Computed values

Na₂GeTeO₆ (R3) by r²SCAN => formation energy -1.68 eV/atom
europium hexaboride (Pm-3m) by r²SCAN => net magnetic moment 0.98 μB/atom; vs measured: saturation moment per atom = 1 μB (cubic hexaboride)
Ga₃Sc₂Fe₃S₁₂ (P6₃) by r²SCAN => volume 21.8 Å³/atom
Al₃Ni₅ (Cmmm) by GGA-PBE => formation energy -0.56 eV/atom